{"compound": "Ni", "space_group": "Fm-3m", "method": "DFT-r2SCAN", "volume [Å3/atom]": 11, "observed": "volume = 10.94 Å³/atom (diffraction)"}
{"compound": "monoclinic hafnium dioxide", "space_group": "P2_1/c", "system": "-0.5% biaxial strain in the (010) plane", "method": "PET-OMAD-S (machine-learned potential)", "volume [Å3/atom]": 11, "observed": "unstrained HfO2 (P21/c): volume = 11.53 Å³/atom (diffraction)"}
{"compound": "SrAgAs", "space_group": "P6_3/mmc", "system": "+2.4% uniaxial strain along [1-100]", "method": "DFT-PBE", "volume [Å3/atom]": 26, "observed": "unstrained SrAgAs (P63/mmc): volume = 24.55 Å³/atom (diffraction)"}
{"compound": "VW3", "space_group": "Cmmm", "system": "+0.5% biaxial strain in the (001) plane", "method": "DFT-PBEsol", "volume [Å3/atom]": 15}
{"compound": "hexagonal yttrium oxide sulfide", "space_group": "P-3m1", "method": "AM05", "volume [Å3/atom]": 16}
{"compound": "Be4MnZn", "space_group": "F-43m", "method": "DFT-PBE", "volume [Å3/atom]": 10}
{"compound": "GaAlO3", "space_group": "R3c", "method": "PET-OMAD-S (machine-learned potential)", "volume [Å3/atom]": 9}
{"compound": "NaMg14V", "space_group": "P-6m2", "system": "+0.8% biaxial strain in the (0001) plane", "method": "MACE-MPA-0 (machine-learned potential)", "volume [Å3/atom]": 23}
{"compound": "ordered Sn0.25Si0.75O2", "space_group": "Pmmm", "system": "-2% biaxial strain in the (001) plane", "method": "DFT-PBEsol", "volume [Å3/atom]": 9}
{"compound": "HfSnO4", "space_group": "Cmmm", "system": "-0.5% biaxial strain in the (001) plane", "method": "PET-OMat-S (machine-learned potential)", "volume [Å3/atom]": 13}
{"compound": "MgPbC2N4", "space_group": "C2/m", "method": "PET-OMAD-S (machine-learned potential)", "volume [Å3/atom]": 14}
{"compound": "Li4Ga4SSe7", "space_group": "P3m1", "method": "PBE+D3(BJ)", "volume [Å3/atom]": 23}
{"compound": "Sr2PbSnO6", "space_group": "C2/m", "method": "optB88-vdW", "volume [Å3/atom]": 15}
{"compound": "Ag5CuSn2", "space_group": "Pm", "system": "+1% biaxial strain in the (001) plane", "method": "DFT-PBE", "volume [Å3/atom]": 19}
{"compound": "SrBaZr2O6", "space_group": "P4/mmm", "method": "PET-MAD-S 1.6 (machine-learned potential)", "volume [Å3/atom]": 15}
{"compound": "PtPd2Cd", "space_group": "C2/m", "system": "+2.25% biaxial strain in the (100) plane", "method": "DFT-PBEsol", "volume [Å3/atom]": 16}
{"compound": "In4P2AsSb", "space_group": "R3m", "method": "DFT-PBE", "volume [Å3/atom]": 30}
{"compound": "MoWO6", "space_group": "P4mm", "system": "+2.25% biaxial strain in the (001) plane", "method": "DFT-r2SCAN", "volume [Å3/atom]": 14}
{"compound": "hexagonal trisodium antimonide", "space_group": "P6_3/mmc", "method": "DFT (LDA)", "volume [Å3/atom]": 27, "observed": "volume = 29.48 Å³/atom (diffraction)"}
{"compound": "Hf2ZrSiO8", "space_group": "P-4m2", "system": "at 1.5 GPa", "method": "AM05+U", "volume [Å3/atom]": 10}
{"compound": "L12 AgPt3", "method": "r2SCAN+rVV10", "volume [Å3/atom]": 16, "observed": "volume = 14.83 Å³/atom (diffraction)"}
{"compound": "B2 ruthenium monoaluminide", "method": "SCAN", "volume [Å3/atom]": 13, "observed": "volume = 13.39 Å³/atom (diffraction)"}
{"compound": "wurtzite CdS", "space_group": "P63mc", "method": "DFT (LDA)", "volume [Å3/atom]": 24, "observed": "volume = 25.12 Å³/atom (diffraction)"}
{"compound": "TiMoSeS", "space_group": "P3m1", "method": "PET-OMAD-S (machine-learned potential)", "volume [Å3/atom]": 15}
{"compound": "SnPbTe2", "space_group": "P4/nmm", "method": "DFT-PBEsol", "volume [Å3/atom]": 32}
{"compound": "Sm2NiAlO6", "space_group": "P4/mmm", "system": "at 4.5 GPa", "method": "DFT-PBE", "volume [Å3/atom]": 10}
{"compound": "w-aluminium nitride", "system": "-2.25% uniaxial strain along [11-20]", "method": "DFT-PBEsol", "volume [Å3/atom]": 10, "observed": "unstrained AlN (P63mc): volume = 10.43 Å³/atom (diffraction)"}
{"compound": "elemental silicon (Si)", "space_group": "C2/m", "system": "+3.6% uniaxial strain along [100]", "method": "DFT-r2SCAN", "volume [Å3/atom]": 21, "observed": "unstrained Si (Fd-3m): volume = 20.02 Å³/atom (diffraction)"}
{"compound": "InGa3TeSe3", "space_group": "P3m1", "system": "+2% uniaxial strain along [11-20]", "method": "PET-OMat-S+D3(BJ) (machine-learned potential)", "volume [Å3/atom]": 27}
{"compound": "dirubidium telluride (Rb2Te)", "space_group": "P6_3/mmc", "method": "revPBE+D3(BJ)", "volume [Å3/atom]": 42}
{"compound": "wurtzite aluminium antimonide", "method": "DFT-r2SCAN", "volume [Å3/atom]": 30, "observed": "AlSb (F-43m): volume = 28.86 Å³/atom (diffraction)"}
{"compound": "Au7Ag3Sn2Bi3", "space_group": "P3m1", "method": "DFT-PBE", "volume [Å3/atom]": 24}